| crystal | symmetry | case | method | volume [Å³ per atom] | expt. |
|---|---|---|---|---|---|
| Cd2Hg2SeTe3 | P3m1 | 2 + 2 superlattice | DFT-PBEsol | 32.7 | - |
| IrGe | P63/mmc | - | DFT-PBEsol | 16.0 | IrGe (Pnma): volume = 15.37 Å³/atom (diffraction) |
| VTa2 | #123 | - | PET-OMAD-S (machine-learned potential) | 16.1 | - |
| CsCl-type FeCo | - | - | OFR2 | 11.0 | volume = 11.66 Å³/atom (diffraction) |
| Nb6TeS | #200 | superlattice with a 1 + 1 repeat | DFT-PBEsol | 16.8 | - |
| ceria (CeO2) | #225 | - | DFT-PBEsol | 13.1 | volume = 13.20 Å³/atom (diffraction) |
| IrRuGaTi | #156 | superlattice with a 3 + 3 repeat | DFT-PBEsol | 13.9 | - |
| VInO4 | #88 | - | DFT-r2SCAN | 11.0 | VInO4 (Cmcm): volume = 13.53 Å³/atom (diffraction) |
| LuHBr2 | #194 | - | r2SCAN+D3(BJ) | 21.0 | - |
| PdTeSe | #164 | superlattice with a 4 + 4 repeat | r2SCAN+D3(BJ)+SOC | 22.1 | - |
| BiInCdSe | #160 | - | DFT-r2SCAN | 33.8 | - |
| BiGa2Sb | #115 | superlattice with a 2 + 2 repeat | DFT-PBEsol | 30.1 | - |